DFT results

Crystal & Symmetry & Case & Functional & Remark & Result & experiment \\
\hline
PbCdSe$_2$ & R3m, No. 160 & neutral Pb vacancy, 28-atom supercell, referenced to the pure elements & DFT-LDA & doubtful: it includes the strain energy of another functional's geometry & E$_{form}$ 2.54 eV & - \\
lead & I4$_1$/amd, No. 141 & - & HSE06 hybrid DFT & - & computed E$_{gap}$ 0.00 eV & Pb (Fm-3m): band gap = 0 eV (a metal, no gap) \\
ZrSnSSe$_3$ & Pm, No. 6 & nanosheet, 2-layer & r2SCAN meta-GGA & doubtful & electron affinity 5.34 eV & - \\
In5Ga3Se7S & P1 & neutral In interstitial, 32-atom cell, from the pure elements & DFT-LDA & doubtful: it includes the strain energy of another functional's geometry & E$_{form}$ 0.79 eV & - \\
Y$_2$Pd$_6$PS$_7$ & Cm, No. 8 & short dopant–dopant distance & HSE06 hybrid DFT & - & DOS within ~0.4 eV of E$_F$ 0.215 states/eV per atom & - \\
K3NbO8 & I-42m & Rb substituting for K (8-fold site), 1 in 12 & r2SCAN meta-GGA & - & ΔE$_{sub}$ 0.09 eV & - \\
SrMgCu$_2$Zn$_2$ (11$\bar{2}$0) & P$\bar{3}$m1, No. 164 & 8.6 Å thick layer & r2SCAN meta-GGA & doubtful & DOS within ~0.2 eV of E$_F$ 0.592 states/eV per atom & - \\
Cd$_3$Zn$_4$S$_7$ & Cm, No. 8 & neutral Zn vacancy (site 2 of 4), 28 atoms per supercell & r2SCAN meta-GGA & doubtful: the moment doesn't fit the electron count, so bands are partly filled on this k-mesh & cell spin magnetic moment 0.998 Bohr magnetons; maximum spin magnetic moment on a single atom 0.217 Bohr magnetons & - \\
SrCuInSe$_3$ (010) & P2$_1$/m, No. 11 & 8.1 Å thick layer & HSE12 & - & computed minimum vertical band gap 2.572 eV & - \\
Hf$_2$ZrCo$_3$ (110) & P4/mmm, No. 123 & 8.8 Å thick layer & HSE06 hybrid DFT & - & computed E$_{gap}$ 0.00 eV & - \\
TiMn2Pt & P4/mmm & - & PBEsol+DMFT & - & largest persistent d-electron local moment in the paramagnet 3.043 Bohr magnetons; maximum instantaneous local moment of a d shell 3.336 Bohr magnetons & - \\
TiTa$_2$NbMo$_4$ & R$\bar{3}$m, No. 166 & neutral Nb vacancy, 32-atom supercell, referenced to the pure elements & PET-OMAD-S (machine-learned potential) & - & E$_{form}$ 4.26 eV & - \\
Ag$_8$Cu & P$\bar{3}$m1, No. 164 & neutral Cu interstitial, 36-atom cell, Ag-rich growth conditions & r2SCAN meta-GGA & - & E$_{form}$ 1.01 eV & - \\
Al2BP2As & P3m1 & (11-20) surface, 5.5 Å film & r2SCAN meta-GGA & - & vacuum work function 5.19 eV & - \\
LiVTiSe$_4$ (010) & Cm, No. 8 & 5.2 Å thick layer & r2SCAN meta-GGA & doubtful: it includes the strain energy of another functional's geometry & surface formation energy 0.57 J m-2 & - \\
Sc$_6$IrSb$_2$ (10$\bar{1}$0) & P$\bar{6}$2m, No. 189 & 19.8 Å thick layer & HSE12 & - & DOS within ~0.2 eV of E$_F$ 0.587 states/eV per atom & - \\